compound  symmetry  case  experiment  functional  remark  result
Fe<sub>7</sub>W  Im-3m, No. 229  -  -  DFT (PBEsol)  -  magnetic moment 1.73 μB per atom
GaAlInN<sub>3</sub>  P3m1, No. 156  -  -  r2SCAN meta-GGA  -  electron effective mass 0.29 mₑ
BaAlSiH  P3m1, No. 156  -  -  HSEsol  -  theoretical smallest direct gap 1.622 eV
Mn<sub>3</sub>SnC  Pm-3m, No. 221  biaxial ε<sub>∥</sub> = -2%, (001) plane  unstrained Mn3SnC (cubic antiperovskite, Pm-3m): ordered moment 2.5 μB (for Mn, 6 K, neutron powder diffraction)  DFT-LDA  -  N(E) within ~0.2 eV of E<sub>F</sub> 0.781 states/eV per atom; spin polarisation near the Fermi level -38.64 %; largest local magnetic moment (spin contribution) 0.971 μ_B
Ti2Pd3  Cmcm  +1.2% shear strain between [010] and [001]  -  MEAM (force field)  -  E<sub>strain</sub> 0.003 meV per atom; shear component of the stress tensor 0.014 GPa
rock-salt YbSe  Fm-3m  +1% biaxial strain in the (001) plane  unstrained YbSe (Fm-3m): volume 22.67 Å³/atom (diffraction)  DFT (PBEsol)  doubtful  cell volume per atom 24.8 Å³/atom
GeSiO4  P321  -2.4% biaxial strain in the (0001) plane, other dimensions held  -  r2SCAN meta-GGA  -  electron effective mass 0.56 mₑ
LaMn2Ag3  P6/mmm  on the lattice of LaMn2Ni3  -  DFT (PBEsol)  -  N(E) within ~0.2 eV of E<sub>F</sub> 0.696 states/eV per atom; spin polarisation near the Fermi level -60.12 %; largest local magnetic moment (spin contribution) 2.930 μ_B
GaInBN<sub>3</sub>  P3m1, No. 156  -  -  DFT (PBE)  -  electron effective mass 0.17 mₑ
orthorhombic BaTiO<sub>3</sub>  -  -  volume 12.87 Å³/atom (diffraction)  MACE-MPA-0 (machine-learned potential)  -  cell volume per atom 13.5 Å³/atom
IrSi  Pm-3m  -  IrSi (Pnma): volume 13.99 Å³/atom (diffraction)  SevenNet-0 (machine-learned potential)  -  cell volume per atom 13.4 Å³/atom
KO<sub>3</sub>Br  R3m, No. 160  biaxial ε<sub>∥</sub> = -3%, (0001) plane  unstrained KO3Br (R3m): static permittivity 7.3 (298 K, at 2 MHz)  DFT (PBE)  -  static dielectric constant ε<sub>0</sub> 5.8
CTe<sub>3</sub>O  Cm, No. 8  -  -  r2SCAN+rVV10  doubtful: it includes the strain energy of another functional's geometry  ΔH<sub>f</sub> 0.47 eV per atom
MgAg2  Cmcm  at 12 GPa  -  EAM (force field)  without LO-TO splitting  ω<sub>max</sub>(Γ) 373 cm^-1
Ni<sub>3</sub>Ag<sub>3</sub>Bi<sub>2</sub>  Pm, No. 6  at the lattice parameters of Ni<sub>3</sub>Ag<sub>3</sub>Sn<sub>2</sub>  -  DFT (PBEsol)  -  theoretical VBM–CBM gap 0.00 eV
ordered Mg<sub>0.5</sub>Zn<sub>0.5</sub>O  R-3m, No. 166  +1% strain along the [11-20] axis, no transverse cell relaxation  -  DFT (PBEsol)  -  lowest optical phonon frequency at Γ (imaginary shown as negative) 108.0 cm^-1; average high-frequency dielectric constant 4.133; zero-frequency electronic refractive index (directional average) 2.033